Compound	Symmetry	Method	Volume [Å³/atom]	expt.
monoclinic Tb₂Fe₁₇C₂	C2/m	r²SCAN	12.8	-
NbSbO5	C2/c	r²SCAN+rVV10	12.2	-
Ag2CuSbS4	I-42m	r²SCAN	22.4	-
RbBaTaS4	Pnma	r²SCAN+rVV10	29.2	-
monoclinic Ti₅O	C2/c	r²SCAN	14.9	-
monoclinic MgAs₂	C2/m	r²SCAN+rVV10	20.5	-
C15 SrRh₂	-	r²SCAN	19.0	-
triclinic KBiCu₂S₃	P1̄	r²SCAN	22.4	-
NdNiPt2Si	P4mm	r²SCAN	17.0	-
wurtzite BeO	P6₃mc	r²SCAN+rVV10	6.8	volume 6.90 Å³/atom (diffraction)
orthorhombic AgAlTeS	I2₁2₁2₁	HSE06	25.9	-
Ca2CdAs2	Cmc21	HSE06+D3	23.8	volume 25.44 Å³/atom (296 K, diffraction)
monoclinic SrHfSiO₅	C2/c	r²SCAN+rVV10	13.2	-
cubic Ba₂CaMoO₆	Fm3̄m	r²SCAN	14.8	volume 14.71 Å³/atom (diffraction)
MnCo7	Fm-3m	r²SCAN	11.2	-
LiSrLaF6	P-6	HSE06	13.8	-
tetragonal CoBe₄	I4/m	OFR2	8.1	-
monoclinic CsBiO₂	C2/c	r²SCAN	24.6	-
KAg2As2	I4/mmm	r²SCAN	22.4	-
MgCdSn2P4	I-4	r²SCAN	25.2	-
trigonal SrAg₂Se₂	P3̄m1	r²SCAN+rVV10	24.4	-
triclinic CuFe₂V₃O₁₂	P1̄	r²SCAN+U	12.9	-
tetragonal BaGdSb	I4/mmm	r²SCAN	36.7	-
monoclinic Bi₃SbTe₆	P2₁/m	r²SCAN+rVV10	35.7	-